r2SCAN+U+rVV10 gives monoclinic CsTiBr3 (space group No. 12) a gap slope with pressure of -76.6 meV/GPa, a calculated gap slope with log volume of 1.41 eV, a calculated least direct gap slope with log volume of 1.35 eV, a log moment slope with log volume of 0.03 and a hydrostatic bulk modulus of 18.4 GPa.
r2SCAN+rVV10 gives C16H10O10Zn2 (space group P-1) a gap slope with pressure of -91.7 meV/GPa, a calculated gap slope with log volume of 1.98 eV, a calculated least direct gap slope with log volume of 2.03 eV and a hydrostatic bulk modulus of 21.6 GPa.
r2SCAN+U predicts that orthorhombic LaBiMn2O6 (space group No. 26) has a gap slope with pressure of -60.2 meV/GPa, a calculated gap slope with log volume of 8.36 eV, a calculated least direct gap slope with log volume of 7.79 eV, a log moment slope with log volume of 0.16 and a hydrostatic bulk modulus of 139 GPa.
r2SCAN gives orthorhombic RbB3O5 (space group No. 19) a gap slope with pressure of 320 meV/GPa, a calculated gap slope with log volume of -6.45 eV, a calculated least direct gap slope with log volume of -6.45 eV and a hydrostatic bulk modulus of 20.2 GPa.
r2SCAN predicts that TiSn3O8 (space group Immm) has a gap slope with pressure of 20.1 meV/GPa, a calculated gap slope with log volume of -4.22 eV and a hydrostatic bulk modulus of 210 GPa.
r2SCAN gives Ba3Sc2Ge4O14 (space group C2) a gap slope with pressure of 49.3 meV/GPa, a calculated gap slope with log volume of -4.67 eV, a calculated least direct gap slope with log volume of -4.58 eV and a hydrostatic bulk modulus of 94.7 GPa.
r2SCAN+U predicts that orthorhombic LaMnGaO5 (space group No. 55) has a gap slope with pressure of 23.0 meV/GPa, a calculated gap slope with log volume of -4.07 eV, a calculated least direct gap slope with log volume of -3.91 eV, a log moment slope with log volume of 0.49 and a hydrostatic bulk modulus of 177 GPa.
r2SCAN gives tetragonal SrWO4 (space group No. 125) a gap slope with pressure of -19.2 meV/GPa, a calculated gap slope with log volume of 1.32 eV, a calculated least direct gap slope with log volume of 1.32 eV and a hydrostatic bulk modulus of 68.6 GPa. Measurements on SrWO4 (I41/a) find a bulk modulus of 64 GPa. Measurements on SrWO4 (scheelite, I41/a) find a pressure slope of the gap of 3.7 meV/GPa (direct gap).
r2SCAN gives orthorhombic SrFe2OS2 (space group No. 59) a gap slope with pressure of -22.2 meV/GPa, a calculated gap slope with log volume of 1.34 eV, a calculated least direct gap slope with log volume of 1.30 eV, a log moment slope with log volume of 0.27 and a hydrostatic bulk modulus of 60.2 GPa.
r2SCAN gives monoclinic Y2MnScS6 (space group No. 14) a gap slope with pressure of -5.8 meV/GPa, a calculated gap slope with log volume of 0.46 eV, a log moment slope with log volume of 0.36 and a hydrostatic bulk modulus of 79.1 GPa.
r2SCAN+U predicts that monoclinic Mn3SnO6 (space group No. 7) has a gap slope with pressure of -7.1 meV/GPa, a calculated gap slope with log volume of 1.00 eV, a calculated least direct gap slope with log volume of 0.90 eV, a log moment slope with log volume of 0.19 and a hydrostatic bulk modulus of 140 GPa.
r2SCAN+rVV10 gives Ba3AsN (space group P63/mmc) a gap slope with pressure of -51.1 meV/GPa, a calculated gap slope with log volume of 1.78 eV, a calculated least direct gap slope with log volume of 1.78 eV and a hydrostatic bulk modulus of 34.9 GPa.
r2SCAN+U predicts that marokite (CaMn2O4) has a gap slope with pressure of -39.8 meV/GPa, a calculated gap slope with log volume of 4.92 eV, a calculated least direct gap slope with log volume of 4.92 eV, a log moment slope with log volume of 0.18 and a hydrostatic bulk modulus of 124 GPa.
r2SCAN predicts that hexagonal YAgO2 (space group No. 194) has a gap slope with pressure of 18.5 meV/GPa, a calculated gap slope with log volume of -2.10 eV, a calculated least direct gap slope with log volume of -3.80 eV and a hydrostatic bulk modulus of 113 GPa.
r2SCAN gives orthorhombic Na3GaP2 (space group No. 72) a gap slope with pressure of 15.9 meV/GPa, a calculated gap slope with log volume of -0.40 eV and a hydrostatic bulk modulus of 25.3 GPa.
r2SCAN+rVV10 gives rhombohedral GaTe (space group No. 160) a gap slope with pressure of -233 meV/GPa, a calculated gap slope with log volume of 5.22 eV, a calculated least direct gap slope with log volume of 1.31 eV and a hydrostatic bulk modulus of 22.4 GPa. In experiments on GaTe (C2/m), the bulk modulus is 30 GPa (lattice constants under pressure).
r2SCAN gives monoclinic Na2Mo3Te3O16 (space group No. 5) a gap slope with pressure of -92.9 meV/GPa, a calculated gap slope with log volume of 3.25 eV, a calculated least direct gap slope with log volume of 2.76 eV and a hydrostatic bulk modulus of 34.9 GPa.
r2SCAN+rVV10 predicts that trigonal Cs2RbSb2Cl9 (space group No. 164) has a gap slope with pressure of -84.7 meV/GPa, a calculated gap slope with log volume of 1.34 eV, a calculated least direct gap slope with log volume of 2.05 eV and a hydrostatic bulk modulus of 15.8 GPa.
r2SCAN+U gives cubic Ca6MnO8 (space group No. 225) a gap slope with pressure of 18.0 meV/GPa, a calculated gap slope with log volume of -2.08 eV, a calculated least direct gap slope with log volume of -2.08 eV, a log moment slope with log volume of 0.39 and a hydrostatic bulk modulus of 116 GPa.
r2SCAN+rVV10 predicts that monoclinic AuS (space group No. 12) has a gap slope with pressure of -134 meV/GPa, a calculated gap slope with log volume of 3.72 eV, a calculated least direct gap slope with log volume of 4.25 eV and a hydrostatic bulk modulus of 27.7 GPa.
r2SCAN predicts that triclinic Sr4PbPt4O11 (space group No. 2) has a gap slope with pressure of -11.2 meV/GPa, a calculated gap slope with log volume of 1.05 eV, a calculated least direct gap slope with log volume of 1.15 eV and a hydrostatic bulk modulus of 94.5 GPa.
r2SCAN+rVV10 predicts that SnS (space group Fddd) has a gap slope with pressure of -131 meV/GPa, a calculated gap slope with log volume of 4.34 eV, a calculated least direct gap slope with log volume of 4.45 eV and a hydrostatic bulk modulus of 33.2 GPa. In the lab, SnS (Pnma) shows a bulk modulus of 36.6 GPa (synchrotron powder XRD under pressure).
r2SCAN predicts that β-NaLiSO4 has a gap slope with pressure of 85.4 meV/GPa, a calculated gap slope with log volume of -3.71 eV, a calculated least direct gap slope with log volume of -3.71 eV and a hydrostatic bulk modulus of 43.5 GPa.
r2SCAN predicts that rhombohedral La3YTi4O14 (space group No. 166) has a gap slope with pressure of 13.4 meV/GPa, a calculated gap slope with log volume of -2.57 eV, a calculated least direct gap slope with log volume of -2.57 eV and a hydrostatic bulk modulus of 192 GPa.